Computed values

PET-OMat-S (machine-learned potential) run on Pd4LaSrAs4 in C2/m finished: min. optical phonon freq. at Γ (imag. as negative) = -39.87 cm-1
MACE-MPA-0 (machine-learned potential) run on AlGa2AsSb2 in Imm2 finished: θD from the mean sound velocity = 258.9 K
PBEsol run on Si3C in Imm2 finished: mean atomic volume = 15 Å3/atom
PBEsol run on SnSiO4 in P2 finished: calculated energy band gap = 2.5 eV
PBE run on TiN, (110) surface, film thickness 4.5 Å finished: avg. NN distance rNN = 2.060 Å, distance between the top and bottom atomic planes of the slab = 2.959 Å, smallest interatomic separation = 2.013 Å
rev-vdW-DF2 run on TaS2 in R-3m, freestanding sheet, 2-layer-thick film finished: work function Φ = 5.3 eV [measured: TaS2 (P63/mmc): work function = 5.6 eV]
vdW-DF-C09 run on L1₁-ordered CuPt, (10-10) surface, film thickness 4.7 Å finished: DOS within ~0.2 eV of EF = 0.866 states/eV per atom
LDA run on SiGe5N8 in I-4, N-site S (next to 2 Ge and 1 Si), 12.5% S-doped finished: calculated max. energy gap near EF = 0.531 eV, calculated energy gap between occupied and unoccupied states = 0.000 eV
HSE06@PBE run on Na2HF in P4/mmm, (110) surface, film thickness 7.0 Å finished: electron affinity (EA) = 0.7 eV
r2SCAN run on In2GaAl2As5 in R3m finished: CBM effective mass = 0.07 m_0
LAK run on rock-salt YN, (001) surface, film thickness 7.3 Å finished: ionisation energy = 3.4 eV
PET-OMat-S (machine-learned potential) run on NbZrN2 in P-6m2, neutral Nb-site vacancy, 36-atom supercell, referenced to the pure elements finished: E_f = 2.6 eV